{"formula": "orthorhombic barium metasilicate", "measured": "a = 4.58, b = 5.611, c = 12.431 Å (XRD, on the paper's own axes), density = 4.4 g/cm³ (given as specific gravity)", "xc": "r2SCAN", "unit-cell edge length a [Å]": 4.589, "length of lattice vector b [Å]": 5.617, "cell parameter along the c axis [Å]": 12.48, "mass per unit volume [g/cc]": 4.408, "average nearest-neighbor distance [Å]": 1.819}
{"formula": "Hf2Mo", "sg": "I4/mmm", "xc": "PBEsol", "near-Fermi-level density of states (DOS, window half-width ≈ 0.2 eV) [states/eV per atom]": 1.411, "mean magnitude of the group velocity on the Fermi surface [10⁵ m/s]": 3.307}
{"formula": "Cd2MgHg2ZnS6", "sg": "Cm", "case": "(001)-plane biaxial strain: -2%", "xc": "r2SCAN", "average volume per atom [Å3/atom]": 23.7}
{"formula": "Nb4PdIn", "sg": "P2/m", "xc": "WC", "average volume per atom [Å3/atom]": 17.6}
{"formula": "GaB3As3Sb", "sg": "P3m1", "xc": "SevenNet-0+D3(BJ) (machine-learned potential)", "elastic tensor component C44 [GPa]": 30.90, "Hill-averaged Poisson ratio": 0.339, "estimated Vickers hardness (empirical correlation) [GPa]": 5.839, "longitudinal acoustic velocity (polycrystalline average) [km/s]": 5.316, "transverse wave speed cT in a polycrystalline solid [km/s]": 2.624, "elastic Debye temperature θD [K]": 343.9}
{"formula": "wurtzite boron monoarsenide", "measured": "BAs (zincblende, F-43m): band gap = 1.82 eV", "xc": "HSE06", "theoretical bandgap [eV]": 1.81}
{"formula": "InGa5Te3Se3", "sg": "Cm", "case": "-2% uniaxial strain along [010]", "xc": "r2SCAN+D3(BJ)", "average volume per atom [Å3/atom]": 28.3}
{"formula": "CoCu5", "sg": "P4/mmm", "case": "uniaxial strain ∥ [001]: +0.75%", "xc": "PET-OMat-S (machine-learned potential)", "remark": "without LO-TO splitting", "highest-frequency Γ mode without LO–TO splitting [1/cm]": 251}
{"formula": "ZnInAlSeS3", "sg": "P1", "xc": "PET-OMAD-S (machine-learned potential)", "transverse wave speed cT in a polycrystalline solid [km/s]": 2.409, "elastic Debye temperature θD [K]": 280.9}
{"formula": "CrFeB2", "sg": "Amm2", "xc": "PBEsol", "remark": "without LO-TO splitting", "highest-frequency Γ mode without LO–TO splitting [1/cm]": 803}
{"formula": "Pd6HfSn", "sg": "Fm-3m", "xc": "HSE12s", "theoretical bandgap [eV]": 0.00}
{"formula": "Cd2YSbO6", "sg": "R3", "xc": "PBEsol", "K0 [GPa]": 155}
{"formula": "Hf4AlAsN2", "sg": "P-6m2", "xc": "LDA", "remark": "doubtful: it includes the strain energy of another functional's geometry", "E_form [eV per atom]": -1.52}
{"formula": "sodium cadmium orthophosphate", "sg": "I-4", "case": "(100)-plane biaxial strain: -1.5%", "xc": "r2SCAN", "remark": "without LO-TO splitting", "highest-frequency Γ mode without LO–TO splitting [1/cm]": 1026}
{"formula": "Ru4NiPdAl4", "sg": "Amm2", "case": "-0.5% uniaxial strain along [001]", "xc": "HSE06", "average volume per atom [Å3/atom]": 13.1}
{"formula": "KAuTe", "sg": "P6_3/mmc", "xc": "PBEsol", "remark": "without LO-TO splitting", "highest-frequency Γ mode without LO–TO splitting [1/cm]": 130}
{"formula": "Na2ZnSiS2Se2", "sg": "Fmm2", "case": "(010)-plane biaxial strain: +2.4%", "xc": "PBEsol", "average volume per atom [Å3/atom]": 24.8}
{"formula": "Hf3Mo2Pd", "sg": "P4/mmm", "case": "on the lattice of Nb3Mo2Pd", "xc": "r2SCAN", "ρ × λ parallel to the c axis [10⁻¹⁶ Ω m²]": 13.65}
{"formula": "Zr3Cu4Ge2", "sg": "P-62m", "xc": "MS-B86bl", "E_form [eV per atom]": -0.55}
{"formula": "SrScAgSe3", "sg": "Cmcm", "xc": "r2SCAN+D3(BJ)-ATM", "electron effective mass m* [mₑ]": 0.79}
{"formula": "InAlPAs", "sg": "Pmm2", "xc": "r2SCAN", "lowest ω_opt(Γ) (< 0 if imaginary) [1/cm]": 85.41, "isotropic average of the lattice thermal conductivity tensor at 300 K [W/m·K]": 30.74, "average lattice thermal conductivity of the isotopically pure crystal at 300 K [W/m·K]": 30.84}
{"formula": "MgNbRuNi", "sg": "F-43m", "xc": "SevenNet-l3i5 (machine-learned potential)", "average volume per atom [Å3/atom]": 15.0}
{"formula": "sulfurous anhydride", "sg": "Pmc2_1", "xc": "r2SCAN+D3(BJ)", "remark": "doubtful: two programs disagree under rVV10", "cell parameter along the c axis [Å]": 14.78}
{"formula": "LuRu2Ga2B", "sg": "P4/mmm", "xc": "PBEsol", "E_form [eV per atom]": -0.55}
{"formula": "RbLiGeF6", "sg": "P312", "xc": "r2SCAN+D3(BJ)-ATM", "remark": "doubtful", "hole eff. mass (directional harmonic avg.) [mₑ]": 7.837}
{"formula": "dilithium oxide", "sg": "Fm-3m", "case": "uniaxial strain ∥ [111]: +4.5%", "xc": "LDA", "theoretical minimum vertical band gap [eV]": 5.582}
{"formula": "YZnAsO", "sg": "R-3m", "xc": "MACE-MPA-0 (machine-learned potential)", "K0 [GPa]": 88}
{"formula": "Mg2Sc2Cu3Zn", "sg": "P-4m2", "xc": "PET-OMat-S (machine-learned potential)", "lowest ω_opt(Γ) (< 0 if imaginary) [1/cm]": 51.36}
{"formula": "HfZr2PbO8", "sg": "I-42m", "case": "at 2.5 GPa", "xc": "r2SCAN+rVV10", "theoretical bandgap [eV]": 2.70}
{"formula": "CaTi2Pt2", "sg": "I4/mmm", "xc": "rVV10", "E_form [eV per atom]": -0.80}
{"formula": "Lu2C3N6", "sg": "C2/m", "xc": "optB88-vdW", "remark": "doubtful", "hole eff. mass (directional harmonic avg.) [mₑ]": 1.373}
{"formula": "BaNi2Al2", "sg": "C2/m", "case": "with the lattice vectors of BaNi2Ga2", "xc": "PBEsol", "near-Fermi-level density of states (DOS, window half-width ≈ 0.2 eV) [states/eV per atom]": 0.699, "Drude plasma energy ħω_p averaged over directions [eV]": 4.047, "direction-averaged ρλ [10⁻¹⁶ Ω m²]": 13.66}